compound, symmetry, theory, remark, theoretical band gap [eV], experiment
SrLa₂O₄, Fd3̄m, DFT-HSE06, -, 5.16, -
Hg2GeSe4, I-42m, an optimally tuned hybrid with spin-orbit coupling, -, 1.41, "Hg2GeSe4 (I-4): band gap = 1.17 eV (powder, UV-vis diffuse reflectance)"
HgAl2SiSb4, I-4, DFT-HSE06, -, 0.74, -
HoCo₃B₂, P6/mmm, DFT-r2SCAN, 4f levels left out, 0.00, -
ScC, C2/c, DFT-r2SCAN, -, 0.00, "ScC (Fm-3m): band gap = 0 eV (a metal, no gap)"
Gd8Sc8W7TeO48, P1, DFT-HSE06, -, 3.37, -
LiBe2AlGe4S8Cl8, C2, DFT-r2SCAN, -, 2.89, -
Ca₂TiO₄, Fd3̄m, DFT-HSE06, -, 5.74, -
HfTaCAs, P6₃mc, DFT-r2SCAN, -, 0.00, -
RbMoSbO₆, P4₁, DFT-HSE06, -, 3.78, -
HgGa₂Te₄, P2₁2₁2₁, G0W0 with spin-orbit coupling, -, 1.23, -
Cu₂ZnGaAlSe₅, P1, DD-RSH-CAM with spin-orbit coupling, -, 2.31, -
TiO₂, C2/m, DFT-HSE06, -, 4.22, "TiO2 (anatase, I41/amd): band gap = 3.2 eV (bulk value)"
Nd₆WO₁₂, R3̄, DFT-HSE06, 4f levels left out, 4.40, -
CuAl₃Se, R3̄m, DFT-PBEsol, -, 0.00, -
LiCuSn2Te3, R3m, DFT-HSE06, -, 0.70, -
PbGeTeSe, Cm, r2SCAN+rVV10, -, 0.54, -
Mg₂Al₃CrS₈, R3̄m, DFT-r2SCAN, -, 1.99, -
Sb₂As, P3̄m1, r2SCAN+rVV10, -, 0.00, -
YBi₇Au₄O₁₈, P1, DFT-HSE06, -, 2.22, -
HfTaC₂, R3̄m, DFT-r2SCAN, -, 0.00, -
Rb4Zn9Sb14, P23, DFT-HSE06, -, 0.00, -
OF2, Aea2, DFT-HSE06, -, 5.56, -
Tl₂AlHf(AsO₄)₃, P2₁3, DFT-HSE06, -, 5.30, -
ZnThN2, P3m1, DFT-HSE06, -, 2.66, -
Zn₃Al, P4/mmm, DFT-r2SCAN, -, 0.00, -
Zn₄GaSbTe₄, R3m, G0W0 with spin-orbit coupling, -, 1.61, -
Ti₂GeO₆, Pnnm, DFT-HSE06, -, 3.27, -
Bi₃SbAs₂, Cmc2₁, DFT-r2SCAN, -, 0.11, -
Cs₂O, P4₂/mnm, DFT-HSE06, -, 1.09, "Cs2O (R-3m): band gap = 2.1 eV (n-type, approximate)"
RbNbO₃, R3m, DD-RSH-CAM with spin-orbit coupling, -, 4.99, -
MgPtSn, F-43m, DFT-PBEsol, -, 0.00, -